Calculated properties

Within r2SCAN+rVV10, the (10-1) surface of Y2GeO5 (C2/c) is found to have a specific surface energy of 1.21 J/m2.

Mg2SiO4 (Cmc21) was studied in r2SCAN, where its volume equals 8.7 Å^3/atom. When Mg2SiO4 (Pnma) is measured, the volume is 10.34 Å³/atom (diffraction).

MnVSbO6 (Pbcn) was studied in r2SCAN+U, where its rigidity modulus equals 72 GPa and its Young's modulus E equals 187 GPa.

Within r2SCAN+rVV10, the (110) facet of SrPtAs (P2_13) is found to have a work function of 2.55 eV.

Within r2SCAN, Bi2O2Te (I4/mmm) is found to have a formation energy per atom of -0.95 eV/atom.

ordered Ba0.2Sr0.8O (R-3m) (temperature: 300) was studied in r2SCAN, where its highest principal lattice thermal conductivity (LTC) at 300 K from an r2SCAN phonon BTE calculation equals 4.90 W/(m K), its average lattice thermal conductivity κ_L at 300 K without isotope scattering (Boltzmann transport equation, r2SCAN) equals 4.67 W/(m K), its τ_4ph⁻¹/τ_tot⁻¹ for heat-carrying modes (r2SCAN-BTE, T = 300 K) equals 10.8 %, its MFP below which phonons contribute 50% of κ_lat at 300 K (r²SCAN, BTE) equals 21.6 nm, its a-axis lattice thermal conductivity at 300 K (r2SCAN, phonon BTE) equals 4.90 W/(m K) and its b-axis lattice thermal conductivity at 300 K from the Boltzmann transport equation with r2SCAN equals 4.90 W/(m K).

Within a photodiode's simulation (drift-diffusion, with HSE06's gap and AMSET on r2SCAN's bands), AsS2 (P21) is found to have a bandwidth-efficiency product of 0.00 GHz.

MgMo2O4 (Fd-3m) was studied in r2SCAN+U with the gap of HSE06, with independent particles, where its optical constant k of the film at 365 nm equals 0.23 and its n_film(365 nm) equals 2.61.